Calculated properties

formula, space group, system, theory, remark, result, experiment
AlB3As4, R3m, +1% uniaxial strain along [1-100], HSE06, -, computed Eg 0.68 eV, -
B2 TiIr, -, -, PBEsol, -, reflectance at 589 nm 43.76 %; extinction coefficient at 589 nm 2.161; real part of the complex refractive index at 193 nm 1.098, -
KIBr6, P-1, -, HSE06, -, computed Eg (direct) 2.865 eV, -
tetragonal Ca₂Sn₂SeS₃, I4/mmm, -, PET-MAD-S 1.6 (machine-learned potential), -, mean atomic volume 24.8 A^3/atom, -
PbTi2SnO6, Fm-3m, at 8 GPa, PBEsol, -, mean atomic volume 11.5 A^3/atom, -
ReRu2Sb, Fm-3m, on the lattice of MnRu2Sb, r²SCAN-L, -, density of states within about 0.2 eV of the Fermi energy 0.596 states/eV per atom; average band velocity magnitude at EF 3.693 10⁵ m/s; spin polarization near the Fermi level 67.31 %; maximum local spin moment 1.848 μB, -
monoclinic Mn₄P₃, C2/m, at the lattice parameters of Mn₄As₃, HSE06, -, net magnetic moment μ 2.01 μB per atom, -
monoclinic HfSn₂TiS₈, C2/m, "biaxial ε∥ = +2.4%, (001) plane", HSE06, -, largest Ti–ligand distance in the first coordination shell 2.507 angstrom; strain along the (001) plane normal -1.007 %, -
hexagonal CoNiSi, P6₃/mmc, -, optB88-vdW, -, computed Eg 0.00 eV, -
rhombohedral Hf₂CrMn₃, R3̄m, "+2.4% (101̄0) biaxial strain, out-of-plane dimension fixed", PBEsol, doubtful, net magnetic moment μ 0.35 μB per atom, -
rhombohedral ZrV₂NiSi₂, R3̄m, -, r2SCAN, -, ρ_calc 5.145 g cm⁻³; ⟨dNN⟩ 2.425 angstrom; lattice constant a 3.769 angstrom; c lattice constant 24.24 angstrom; average Zr-site bond length (8 nearest neighbors) 2.835 angstrom, -
Ba2CaTaS6, C2/m, -, WC, doubtful: it includes the strain energy of another functional's geometry, ΔHf -1.78 eV atom⁻¹, -
wolframite-type NiMoO₄, -, uud spin arrangement, PBEsol, -, maximum local spin moment 1.405 μB; energy relative to the FM-initialized state -41.98 meV per Ni atom, "NiMoO4 (C2/m): ordered moment = 1.62 μB (for Ni, 1.5 K, neutron powder diffraction)"
rhombohedral In₂Ga₅PSb₆, R3m, at 1.5 gigapascals, r2SCAN, -, volume change -2.670 %, -
rhombohedral RbLaSe₂, R3̄m, -, sX-LDA, -, effective mass of electrons 0.52 m_e, -
orthorhombic Ta₃W₃Ti₂, Immm, at 8 gigapascals, HSE06, -, density of states within about 0.2 eV of the Fermi energy 0.668 states/eV per atom, -